First-principles data

| Compound | Space group | System | Functional | Remark | Volume [Å³ per atom] | lab value |
|---|---|---|---|---|---|---|
| Nb3Si5C8 | P3m1 | +1.2% [1-100] uniaxial strain | PBEsol | - | 11.8 | - |
| ZrSi2 | P6422 | - | PET-OMat-S (machine-learned potential) | - | 16.8 | ZrSi2 (Cmcm): volume 16.71 Å³/atom (diffraction) |
| TlMgBiI6 | P312 | - | optB88-vdW | - | 41.9 | - |
| Hf2Mn3Ir | R-3m | 120-degree spin ordering | LDA | doubtful | 13.9 | - |
| CH4P2Te | P21212 | at 0.5 gigapascals | BEEF-vdW | - | 19.4 | - |
| LiIn5S4Se4 | P-42m | -1% [110] uniaxial strain | PBEsol | - | 25.8 | - |
| MgAgAs-type ErPtSb | - | - | PBEsol | - | 23.1 | - |
| BaPbCo2O6 | P-6m2 | spin-paired calculation | PBEsol | - | 12.3 | - |
| Ti3Mo5 | P4/mmm | (110) plane strained biaxially by +1.2% | EAM (force field) | - | 16.4 | - |
| Na2FeH4 | Fmmm | FM configuration | LDA | - | 8.9 | - |
| LuCuO3 | R-3c | - | SevenNet-l3i5 (machine-learned potential) | - | 10.5 | - |
| NiSb4Te7 | P-3m1 | - | LDA | - | 27.6 | - |
| SrHfGe2O6 | F-43m | - | MACE-MPA-0 (machine-learned potential) | - | 12.4 | - |
| Au2Cu3NiGa2 | Amm2 | - | PBEsol | - | 13.5 | - |
| ordered Sn0.25Si0.75O2 | Immm | -2.25% [100] uniaxial strain | MACE-MPA-0 (machine-learned potential) | - | 9.1 | - |
| PbGeTe6 | P4/mmm | (110) plane strained biaxially by +0.8% | r2SCAN | - | 31.9 | - |